Computed values

| Crystal | Symmetry | System | Functional | Remark | Result | measured |
|---|---|---|---|---|---|---|
| WSeTe | No. 2 | P-1 site ordering | r²SCAN+D3(BJ) | - | V/N 24 Å^3/atom | - |
| NaNbSe2 | P-6m2 | - | LAK | - | V/N 21 Å^3/atom | NaNbSe2 (P63/mmc): volume 20.10 Å³/atom (diffraction) |
| V2Se3 | No. 167 | - | WC | - | density of states within about 0.2 eV of the Fermi energy 0.832 states/eV per atom | - |
| ZnHgBe2TeSe3 | No. 8 | under biaxial strain of -0.8% in the (001) plane | DFT-PBEsol | - | harmonic mean of the directional hole effective masses 0.254 mₑ; E(ε) − E(0) 1.021 meV atom⁻¹; average of the two in-plane principal stresses (tension taken as positive) -0.885 GPa | - |
| Li2SrSe2 | P-3m1 | - | DFT-r2SCAN | - | Debye temperature ΘD from the average sound velocity 317.4 K | - |
| C2H6Cd | P21/c | at 0.5 GPa | HSE06+D3 | - | theoretical E_gap 4.9 eV | - |
| ReVMo2Te8 | No. 44 | under biaxial strain of +2% in the (010) plane | r²SCAN+rVV10 | - | longest center-to-vertex distance in the Re coordination polyhedron 2.708 Å; ε⊥ (normal to the (010) plane) -1.084 % | - |
| MnTlBr3 | No. 221 | - | EV93 | - | harmonic mean of the directional hole effective masses 0.887 mₑ; largest local magnetic moment (spin contribution) 4.358 Bohr magnetons | - |
| BiAsTe | Pnma | - | DFT-r2SCAN | - | ρ 7.199 g cm⁻³; average nearest-neighbor distance 2.784 Å; unit-cell parameter a 8.542 Å; lattice constant b 4.066 Å; length of lattice vector c 10.93 Å; mean distance between the tellurium site and the 2 closest atoms 2.983 Å | - |
| NiCsF3 | No. 221 | - | DFT-PBEsol | not the ground state | polycrystalline shear modulus in the Voigt-Reuss-Hill approximation 40.79 GPa; isotropic Young's modulus in the Voigt–Reuss–Hill (VRH) scheme 104.8 GPa; frequency of the highest optical mode at Γ in the computed cell 396.6 1/cm; largest local magnetic moment (spin contribution) 1.724 Bohr magnetons; ν_VRH 0.284; longitudinal acoustic velocity (polycrystalline average) 4.857 km/s | NiCsF3 (P63/mmc): ordered moment 2.26 μB (for Ni, neutron diffraction) |
| GaFeNi2N | No. 123 | - | PBEsol+DMFT | - | maximum PM-phase persistent d-shell moment 1.647 Bohr magnetons; maximum short-time (τ = 0) d-shell moment 2.231 Bohr magnetons | - |
| Tl2MgSe4 | No. 111 | - | DFT-PBEsol | - | theoretical lowest direct bandgap 0.220 eV | - |
| MoWSe4 | No. 187 | P-6m2-ordered, unlike-pair fraction 0% | HSE06+D3 | - | unit-cell parameter a 3.268 Å; length of lattice vector c 13.13 Å; ρ 8.148 g cm⁻³; average nearest-neighbor distance 2.510 Å | - |
| Ag3Ca2BaO6 | No. 12 | lattice fixed to that of BaSr2Ag3O6 | HISS+SOC | - | density of states within about 0.4 eV of the Fermi energy 0.125 states/eV per atom | - |
| MnSrSO6 | No. 149 | - | DFT-HSE06 | - | magnetization M 0.3 μB per atom | - |
| RbKCs2S6 | No. 8 | - | MS0 | - | conduction-band effective mass 0.77 mₑ | - |